crystal  space group  case  experiment  method  remark  net magnetization [μB/atom]
La2MnAlO6  P4/mmm  -  -  MS2  doubtful: the run may have ended in a false, metastable or unconverged electronic or spin state  0.20
Co  Fm-3m  -0.5% uniaxial strain along [110]  unstrained Co (fcc, Fm-3m): saturation moment per atom = 1.7 μB (approximate value)  DFT (PBEsol)  -  1.61
Na2AgMnO3  P42/mnm  -  -  PBE+U  -  0.54
AlMn2Sb  P2_1, No. 4  +1% uniaxial strain along [001]  -  DFT (PBE)  -  1.05
MgMn2S4  Fd-3m  -1.5% uniaxial strain along [110]  -  DFT (LDA)  -  0.57
Fe3InO6  R3, No. 146  +3% biaxial strain in the (0001) plane  -  DFT (LDA)  -  0.50
CuOTeV  P4/nmm, No. 129  -  -  MS2  -  0.51
YCrO3  R-3c  -  -  B3LYP  -  0.00
Cu6O7V2  P2_1/c, No. 14  -  -  DFT (r2SCAN)  -  0.13
zinc blende NV  -  -  -  DFT (PBE)  not the ground state  0.38
Co2FeTl  Fm-3m  -  -  r²SCAN+rVV10  -  1.41
Ni3O7Sb2  Cmc2_1, No. 36  -  -  PBE+U  -  0.00
CoMnNiPd  Pmm2, No. 25  -3% biaxial strain in the (001) plane, other dimensions held  -  DFT (LDA)  -  0.60
MnFePtNi  Pmmm  -  -  DFT (PBE)  -  1.78
Mn6GaSnC2  P4/mmm  -  -  DFT (PBEsol)  -  0.70
BFe  I4_1/amd, No. 141  -  BFe (Pnma): saturation moment per atom = 0.549 μB (powder, magnetometry)  revTPSS  -  0.69
TiF3  -  sheet, -2% biaxial strain in its plane  -  HSEsol  -  0.25
ReS4Ti  P-3m1, No. 164  -  -  PBE+D3(BJ)  -  0.07
MnTe  Cmcm, No. 63  -3% uniaxial strain along [010]  -  DFT (LDA)  -  0.00
EuGa3Zn  Pm-3m, No. 221  -  -  PBE+U  -  0.47
MoO4Se  P2/m, No. 10  -  -  PW91  -  0.00
MnSe5Zn4  R3m, No. 160  -  -  DFT (PBEsol)  -  0.50
CrNiO6Sr3  R-3c, No. 167  -  -  PBE+U  -  0.00
Gd2ZnIrO6  P21/c  -  -  PBE+U  -  1.30
NbS4V  P-6m2, No. 187  -2.4% biaxial strain in the (0001) plane  -  rVV10  -  0.17
full-Heusler Co2SiV  -  -  -  vdW-DF-cx  -  0.63
Fe6In6Ta  P6/mmm, No. 191  -  -  DFT (PBE)  -  1.02
Co4Ge3In  R3, No. 146  -  -  DFT (PBEsol)  -  0.13
MoCr3O8  Cmmm  -  -  DFT (PBE)  -  0.67
C1b MnPtSb  -  -  saturation moment per atom = 1.3 μB (C1b, approximate value)  DFT (PBE)  -  1.34
CoRu  P6_3/mmc, No. 194  -  -  DFT (r2SCAN)  -  1.12
ReSe4Ti  P-6m2, No. 187  -  -  vdW-DF-cx  -  0.00